DFT results

PET-OMat-S (machine-learned potential) run on Al4MgRh5 (P4/mmm, No. 123) finished: elastic tensor component C44 = 98.63 GPa, Poisson's ratio from the Hill-averaged bulk and shear moduli = 0.257, longitudinal sound speed in the polycrystalline material = 6.186 km/s, aggregate shear-wave velocity V_S = 3.537 km/s, Debye temperature from elastic constants = 487.6 K
DFT-PBEsol run on InCoFeZr (F-43m, No. 216) finished: electronic density of states near the Fermi level (within about 0.2 eV) = 0.330 states/eV per atom, average band velocity magnitude at E_F = 2.213 10⁵ m/s, polycrystalline shear modulus in the Voigt-Reuss-Hill approximation = 92.98 GPa, Young's modulus E in the Hill approximation = 237.2 GPa, elastic tensor component C11 = 288.4 GPa, elastic tensor component C12 = 120.1 GPa
DFT-r2SCAN run on BePbN2 (I-42d) finished: Debye temperature from elastic constants = 455.4 K
SCAN run on alpha-PbO2-type SnO2 (Pbcn), -1.5% biaxial strain in the (100) plane finished: atomic volume = 11.7 Å3/atom; vs experimental value: unstrained SnO2 (P42/mnm): volume = 11.92 Å³/atom (diffraction)
HSE06+D3(BJ) run on SnZr2SSe5 (P3m1, No. 156) finished: calculated direct band gap = 1.724 eV
RPA@r2SCAN run on GaNaGeO4 (I-4, No. 82) (remark: doubtful: it includes the strain energy of another functional's geometry) finished: enthalpy of formation = -2.04 eV per atom
DFT-PBEsol run on PdLaSi2 (Cmcm, No. 63) finished: electronic density of states near the Fermi level (within about 0.2 eV) = 0.410 states/eV per atom, polycrystalline shear modulus in the Voigt-Reuss-Hill approximation = 56.49 GPa, Young's modulus E in the Hill approximation = 145.9 GPa, Poisson's ratio from the Hill-averaged bulk and shear moduli = 0.291, longitudinal sound speed in the polycrystalline material = 5.413 km/s, aggregate shear-wave velocity V_S = 2.939 km/s
DFT-HSE06 run on Sc5Ga3N8 (Cmmm) finished: calculated direct band gap = 1.874 eV, energy relative to the ordered P2/m structure = 12.87 meV atom⁻¹
HSEsol run on Mo2W3Nb3 (Cmm2, No. 35) finished: electronic density of states near the Fermi level (within about 0.2 eV) = 0.470 states/eV per atom
DFT-PBEsol run on Mn2OsSi (F-43m), on the lattice of Mn2FeSi finished: mean distance to the closest neighbouring atom = 2.404 angstrom, average of the 8 shortest interatomic distances from the Os site = 2.404 angstrom
DFT-HSE06 run on ZrHg2Sb (I-4m2) finished: enthalpy of formation = -0.18 eV per atom
PET-OMat-S+D3(BJ) (machine-learned potential) run on SiO2 (P-3m1) finished: bulk modulus B = 111 GPa; vs experimental value: SiO2 (amorphous, vitreous silica): bulk modulus = 37.4 GPa (298 K)
DFT-PBEsol run on Sr2CdGeN (P21/m) (remark: without LO-TO splitting) finished: highest optical phonon frequency at Γ = 474 cm-1
GW (G₀W₀@HSE06) run on carbon disulfide (Cmce, No. 64), at a pressure of 4 GPa finished: calculated direct band gap = 4.196 eV
LAK run on AlB2-type VB2 (P6/mmm), -2.4% biaxial strain in the (0001) plane, other dimensions held finished: electronic density of states near the Fermi level (within about 0.2 eV) = 0.382 states/eV per atom, average band velocity magnitude at E_F = 5.176 10⁵ m/s, strain energy E_s = 26.14 meV atom⁻¹, avg. in-plane stress (+ = tension) = -22.13 GPa
PET-OMAD-S (machine-learned potential) run on ordered Ga0.5Al0.5P0.5Sb0.5 (P2/m, No. 10) finished: polycrystalline shear modulus in the Voigt-Reuss-Hill approximation = 23.02 GPa, Young's modulus E in the Hill approximation = 60.49 GPa, Poisson's ratio from the Hill-averaged bulk and shear moduli = 0.314, Vickers hardness predicted by an empirical model = 3.476 GPa, longitudinal sound speed in the polycrystalline material = 4.498 km/s, aggregate shear-wave velocity V_S = 2.342 km/s
DFT-HSE06 run on KAlSeS (C2) finished: atomic volume = 29.4 Å3/atom
DFT-r2SCAN run on GaSc2F9 (P-3m1, No. 164), -3.6% [0001] uniaxial strain, lateral dimensions fixed (remark: doubtful: two programs disagree under PBEsol) finished: strain energy E_s = 10.13 meV atom⁻¹
DFT-PBEsol run on Sb2AsTe (P2/m, No. 10), P2/m ordering, 67% unlike pairs finished: density ρ = 6.786 g/cm^3, mean distance to the closest neighbouring atom = 3.011 angstrom
PET-OMat-S (machine-learned potential) run on Sn2AuCu9 (P4/mmm, No. 123) finished: elastic tensor component C44 = 50.71 GPa, Poisson's ratio from the Hill-averaged bulk and shear moduli = 0.365, longitudinal sound speed in the polycrystalline material = 4.063 km/s, aggregate shear-wave velocity V_S = 1.875 km/s, Debye temperature from elastic constants = 260.2 K
TASK run on WMoSeTe3 (P-6m2) (remark: doubtful: the gap is so narrow that the bands may be inverted) finished: electron band mass = 0.41 m0
MS1 run on β-tungsten, [110] axis strained uniaxially by -1.5% finished: strain energy E_s = 4.035 meV atom⁻¹, uniaxial stress (tension positive) = -5.218 GPa
rev-vdW-DF2 run on As8Te3 (R-3m, No. 166), at a pressure of 1 GPa finished: atomic volume = 23.9 Å3/atom
DFT-PBEsol run on MgPdCs2Br6 (I4/mmm, No. 139) finished: electron band mass = 0.56 m0